First-principles data

Formula; Space group; experiment; Functional; Remark; Energy of formation [eV per atom]
monoclinic Ir2PtNiAl4; No. 6; -; PBE; -; -0.8
ScInS3; Cm; -; PBEsol; -; -1.3
orthorhombic Na2CeTe2F; No. 65; -; PBE; -; -1.6
tetragonal RbLiCuBr4; No. 119; -; PET-OMat-S (machine-learned potential); -; -1.1
cubic cupric selenide; No. 225; CuSe (P63/mmc): formation enthalpy -39.6 kJ/mol (at 298 K, by calorimetry); PBE+D3(BJ); -; -0.1
orthorhombic iridium ditelluride; No. 58; -; SCAN; doubtful: it includes the strain energy of another functional's geometry; -0.3
monoclinic Ti3GeO8; No. 8; -; r2SCAN; doubtful: it includes the strain energy of another functional's geometry; -2.9
tetragonal Sn2Si3Ge5; No. 119; -; PET-OMat-S (machine-learned potential); -; 0.1
orthorhombic In2PAs; No. 25; -; PET-OMAD-S+D3(BJ) (machine-learned potential); -; -0.1
cubic Mg3ZnO4; No. 221; -; revPBE; doubtful: it includes the strain energy of another functional's geometry; -2.2
trigonal NiCuIn; No. 156; -; RPBE; -; 0.1
trigonal LaNdO3; No. 156; -; SevenNet-l3i5 (machine-learned potential); -; -3.4